{"formula": "MnCo3Ni", "sg": "R3m, No. 160", "case": "under 2 GPa pressure", "xc": "MEAM (force field)", "volume per atom [Å^3/atom]": 11.1}
{"formula": "Zn6S3SeTe2", "sg": "P3m1, No. 156", "case": "+1.6% (0001) biaxial strain, out-of-plane dimension fixed", "xc": "PBE", "hole conductivity effective mass (directional harmonic mean) [m_e]": 0.318}
{"formula": "ordered Zr0.5Ti0.5Si", "sg": "Pmmm, No. 47", "xc": "SCAN", "remark": "doubtful: it includes the strain energy of another functional's geometry", "heat of formation [eV/atom]": -0.51}
{"formula": "SnSb2S2Te2", "case": "two-dimensional (2D) nanosheet, both in-plane lattice constants changed by -0.5%", "xc": "PBEsol", "remark": "doubtful", "electron affinity [eV]": 4.08}
{"formula": "Cs3AuS", "sg": "P63/mmc, No. 194", "xc": "r2SCAN", "heat of formation [eV/atom]": -0.73}
{"formula": "Sr2ZnN2", "sg": "I4/mmm, No. 139", "xc": "PBEsol", "lowest Γ-point phonon frequency excluding acoustic modes (imaginary reported as negative) [cm^-1]": 110.1}
{"formula": "ordered Na0.5Li0.5Se", "sg": "P-6m2, No. 187", "xc": "PET-OMAD-S+D3(BJ) (machine-learned potential)", "volume per atom [Å^3/atom]": 20.5}
{"formula": "HgSn2ZnS4", "sg": "P4/nmm", "xc": "r2SCAN", "theoretical band gap E_g [eV]": 0.00}
{"formula": "fluorite-type LuH2", "sg": "Fm-3m", "case": "+1.5% biaxial strain in the (110) plane", "measured": "unstrained LuH2 (fluorite, Fm-3m): density = 9.22 g/cm³", "xc": "r2SCAN", "crystallographic density D_x [g/cm^3]": 9.232, "mean nearest-neighbour distance [Å]": 2.170, "shortest bond length from Lu to its first coordination sphere [Å]": 2.170, "distance from lutetium to the furthest atom in its first coordination sphere [Å]": 2.187, "lattice strain Δd/d_0 of the (110) planes [%]": -0.696}
{"formula": "wurtzite AlAs", "sg": "P63mc", "measured": "AlAs (F-43m): Poisson's ratio = 0.27, Knoop hardness = 5 GPa, longitudinal speed of sound = 5.7 km/s (approximate, derived from GaAs/AlAs superlattice line frequencies with elastic model, along growth axis, Raman folded acoustic phonons)", "xc": "PBEsol", "elastic constant C33 [GPa]": 146.8, "elastic constant C44 [GPa]": 30.96, "isotropic Poisson ratio (VRH)": 0.277, "hardness (Vickers, empirical estimate) [GPa]": 5.738, "polycrystalline longitudinal sound velocity [km s⁻¹]": 5.772, "isotropic aggregate V_S [km s⁻¹]": 3.208}
{"formula": "MgZn2O3", "sg": "P3m1, No. 156", "case": "P3m1 atomic arrangement with 17% mixed pairs", "xc": "PBE", "heat of formation [eV/atom]": -1.85}
{"formula": "Li2Ni2CS", "sg": "P4mm, No. 99", "xc": "MACE-MPA-0 (machine-learned potential)", "lowest Γ-point phonon frequency excluding acoustic modes (imaginary reported as negative) [cm^-1]": 75.59}
{"formula": "NaLiTaNbO6", "sg": "R3, No. 146", "xc": "HSEsol", "theoretical band gap E_g [eV]": 4.64}
{"formula": "Ga2Al2Sb3P", "sg": "P3m1, No. 156", "case": "(0001) in-plane biaxial strain of +3%", "xc": "PBEsol", "lattice strain Δd/d_0 of the (0001) planes [%]": -1.337}
{"formula": "Si3CGe2", "sg": "I-4m2", "xc": "PBE+D3(BJ)+SOC", "remark": "doubtful: it includes the strain energy of another functional's geometry", "heat of formation [eV/atom]": 0.29}
{"formula": "LaSi2TaO8", "sg": "I-4m2, No. 119", "xc": "PBEsol", "volume per atom [Å^3/atom]": 11.7}